V5Ir (Cmmm) by DFT-PBEsol -> cell volume per atom 13.0 Å^3/atom
Ti2V2C3 (C2/m), (001)-plane biaxial strain: -2.25% by PET-MAD-S 1.6 (machine-learned potential) -> cell volume per atom 10.4 Å^3/atom
Au8Li (I4/mmm) by MACE-MPA-0 (machine-learned potential) -> cell volume per atom 17.6 Å^3/atom
HgZnSSe (P6_3mc) by hybrid DFT (HSE06) -> cell volume per atom 24.5 Å^3/atom
Hf4FeGa (P4/mcc) by DFT-PBEsol -> cell volume per atom 18.5 Å^3/atom
Y3PdIn5 (P-62m), uniaxially strained by -1.5% along [1-100] by PET-MAD-S 1.6 (machine-learned potential) -> cell volume per atom 24.0 Å^3/atom
GeSe (P6_3/mmc) by DFT-PBEsol -> cell volume per atom 21.6 Å^3/atom [experimental value: GeSe (Pnma): volume 22.57 Å³/atom (diffraction)]
In4PBi2Sb (I-4) by DFT-PBEsol -> cell volume per atom 33.5 Å^3/atom